Computed values

| compound | symmetry | case | functional | remark | result | lab value |
|---|---|---|---|---|---|---|
| α-quartz SiO2 | - | ε_biax = +2% in the (0001) plane, all other strains zero | GGA-PBE | - | average nearest-neighbor distance ⟨d_NN⟩ 1.626 Å; shortest Si–X distance (X in the first shell) 1.626 Å; longest Si bond length in the first coordination shell 1.628 Å | - |
| TaMoCo4 | F-43m | - | WC | - | electronic DOS in a window of about ±0.2 eV centered on the Fermi energy 1.720 states/eV per atom | - |
| Ta5NbN3 | Cm | ε_biax = +2% in the (001) plane, all other strains zero | r²SCAN | - | electronic DOS in a window of about ±0.2 eV centered on the Fermi energy 0.329 states/eV per atom; mean in-plane stress (negative in compression) 12.38 GPa | - |
| GaN5O14 | I-4 | - | MACE-MPA-0+D3(BJ) (machine-learned potential) | - | E_form -0.65 eV/atom | - |
| Ga7PAs5Sb | R3m | - | GGA-PBEsol | - | cell length a 4.027 Å; lattice parameter c 69.11 Å; calculated density 5.210 g/cm^3; average nearest-neighbor distance ⟨d_NN⟩ 2.444 Å | - |
| AlBBi2 | R3m | pressure: 3 GPa | GGA-PBE | - | electronic DOS in a window of about ±0.2 eV centered on the Fermi energy 0.142 states/eV per atom | - |
| rutile TiO2 | - | uniaxial [001] strain of +2.4% | Buckingham (force field) | - | energy relative to the unstrained structure 6.448 meV atom⁻¹; axial stress under uniaxial loading (tensile positive) 8.461 GPa | - |
| MgSc2C2 | P-6m2 | +0.5% (0001) biaxial strain | HSE06 | - | calculated energy gap 0.70 eV | - |
| WMo | Imma | - | WC | - | calculated energy gap 0.00 eV | - |
| HfZrO4 | Cmmm | +3% biaxial strain in the (001) plane | PET-OMat-S (machine-learned potential) | - | energy relative to the unstrained structure 23.25 meV atom⁻¹; mean in-plane stress (negative in compression) 9.232 GPa | - |
| SnPtSe4 | P-3m1 | +1.5% (0001) biaxial strain | rVV10 | - | atomic volume 24.4 Å3/atom | - |
| Hf3CN2 | C2/m | C2/m ordering, 44% unlike pairs | SCAN | - | calculated energy gap 0.00 eV | - |
| NbSbO5 | Cc | -2.4% (001) biaxial strain | GGA-PBE | - | cell length a 12.77 Å; lattice parameter b 4.764 Å; lattice parameter c 5.606 Å; calculated density 5.887 g/cm^3; average nearest-neighbor distance ⟨d_NN⟩ 1.918 Å; shortest Sb–X distance (X in the first shell) 1.948 Å | - |
| Hf2Nb | P-3m1 | pressure: 2 GPa | GGA-PBE | - | electronic DOS in a window of about ±0.2 eV centered on the Fermi energy 0.969 states/eV per atom | - |
| TiSiO4 | R-3m | pressure: 8 GPa | r²SCAN | - | calculated energy gap 3.79 eV | - |
| sinoite (Si2N2O) | - | uniaxial [100] strain of -1% | PBE0@PBE | - | calculated energy gap 7.44 eV | - |
| BaSnHfZrO6 | I-4 | - | GGA-PBEsol | - | atomic volume 14.0 Å3/atom | - |
| Sn4GePb3 | Pm | - | LAK | - | calculated energy gap 0.00 eV | - |
| PdNiGeSi | Pmc2_1 | +2% (001) biaxial strain | RPBE | - | calculated energy gap 0.00 eV | - |
| MnTe | P6_3/mmc | ε_biax = +2.4% in the (0001) plane, all other strains zero | LDA | - | electronic DOS in a window of about ±0.2 eV centered on the Fermi energy 1.200 states/eV per atom; Fermi velocity averaged over the Fermi surface 2.363 10⁵ m/s; DOS spin polarization near E_F -31.94 %; highest spin magnetic moment among all atomic sites 1.954 μ_B; energy relative to the unstrained structure 10.73 meV atom⁻¹; mean in-plane stress (negative in compression) 3.991 GPa | unstrained MnTe (NiAs type, P63/mmc): ordered moment = 5 μB (for Mn) |
| RbRe2O6 | Fd-3m | - | PET-OMat-S (machine-learned potential) | - | longitudinal sound velocity v_l (polycrystalline) 5.788 km s⁻¹; transverse acoustic velocity v_T in polycrystalline form 3.374 km s⁻¹; θ_D from the mean sound velocity 448.9 K | - |
| In | I4/mmm | at 4 GPa | GGA-PBE | - | calculated density 7.575 g/cm^3; average nearest-neighbor distance ⟨d_NN⟩ 3.265 Å; volumetric strain -8.520 % | In (face-centred tetragonal, I4/mmm) at ambient pressure: density = 7.29 g/cm³ (293 K, X-ray diffraction) |
| Al4Ga3As7 | R3m | R3m order with 14% unlike pairs | r²SCAN | - | calculated energy gap 1.22 eV | - |
| HfNb2N3 | P4/mmm | pressure: 1.5 GPa | r²SCAN | - | atomic volume 10.9 Å3/atom | - |
| Pd4AuAgSn4 | Pm | under +1.5% shear between [100] and [010] | r²SCAN | - | average nearest-neighbor distance ⟨d_NN⟩ 2.706 Å; shortest Sn–X distance (X in the first shell) 2.632 Å; longest Sn bond length in the first coordination shell 3.023 Å | - |
| TiNbRu4Al2 | R-3m | -0.5% biaxial strain in the (0001) plane | PET-OMat-S (machine-learned potential) | - | energy relative to the unstrained structure 0.834 meV atom⁻¹; mean in-plane stress (negative in compression) -1.838 GPa | - |
| AlBN2 | Pmma | - | rev-vdW-DF2 | doubtful | directional harmonic mean hole mass ⟨1/m_h*⟩⁻¹ 1.842 m₀ | - |
| TaNbRu6 | P4/mmm | -1.6% (001) biaxial strain | PET-MAD-S 1.6 (machine-learned potential) | - | energy relative to the unstrained structure 4.267 meV atom⁻¹; mean in-plane stress (negative in compression) -2.944 GPa | - |
| Ga3AlP3As | Cm | -1.5% (001) biaxial strain | HSE06@PBE | - | calculated energy gap 2.08 eV | - |
| NaMnZn2F7 | Imma | - | PBE+U | - | highest spin magnetic moment among all atomic sites 4.700 μ_B | - |
| Heusler MnCo2Ga | - | - | PET-OMat-S (machine-learned potential) | - | atomic volume 11.5 Å3/atom | - |
| Ta | Im-3m | - | rSCAN | - | electronic DOS in a window of about ±0.2 eV centered on the Fermi energy 1.261 states/eV per atom; Fermi velocity averaged over the Fermi surface 6.178 10⁵ m/s; G_Hill 63.21 GPa; Young's modulus (Voigt–Reuss–Hill average) 171.8 GPa; C11 271.1 GPa; C12 168.5 GPa | shear modulus = 69 GPa (annealed), Young's modulus = 186 GPa (wire), C11 = 267 GPa (bcc), C12 = 157.4 GPa (single crystal, 300 K) |